Task: estimate the PET-MAD-S 1.6 (machine-learned potential) result for Nb4WSi5 (R-3m).
Answer: lowest ω$_{opt}$(Γ) (< 0 if imaginary) 73.93 cm-1

Q: What does r2SCAN give for rutile GeO$_2$ (remark: doubtful)?
A: The directional harmonic mean hole mass ⟨1/m$_h$*⟩⁻¹ is 1.291 m_e.

Experimentally, unstrained Ge (Fd-3m) has a volume of 22.64 Å³/atom (298 K, diffraction).
Task: estimate the RPBE result for 4H-Ge (P6$_3$/mmc, no. 194) (+1.2% biaxial strain in the (0001) plane).
Answer: cell volume per atom 25.0 Å^3/atom

Q: What does PBE give for the rubidium potassium chloride RbKCl$_2$ (P4/mmm, no. 123) (-0.8% uniaxial strain along [001]) (remark: without LO-TO splitting)?
A: The maximum zone-center phonon frequency (no LO-TO splitting) is 173 cm-1.

Task: estimate the LDA result for Mo3Mn3IrPt (Pm) (+1.5% biaxial strain in the (001) plane).
Answer: cell volume per atom 13.3 Å^3/atom

Q: What does MACE-MPA-0 (machine-learned potential) give for the titanium vanadium oxide Ti$_3$VO$_8$ (Cm, no. 8) (-0.5% biaxial strain in the (001) plane)?
A: The cell volume per atom is 12.2 Å^3/atom.

Task: estimate the PBEsol result for Fe$_4$PtNi$_3$ intermetallic (C2/m, no. 12) (+1.5% biaxial strain in the (001) plane).
Answer: net magnetic moment μ 1.66 μB/atom

Q: What does r2SCAN give for MoPt2-type WPt$_2$?
A: The ΔE$_f$ is -0.35 eV atom⁻¹.